Simulation summary

GaS(010) surface [Pnnm, orthorhombic] (9.3 Å slab) was studied in mTASK, where its computed band gap equals 0.00 eV. In the lab, bulk GaS (beta, hexagonal layered, P63/mmc) shows a band gap of 2.62 eV (single crystal, 10 K, optical transmission).
Within DFT (r2SCAN), Sn2TiPtS4Te4 [Cm] is found to have a computed band gap of 0.00 eV.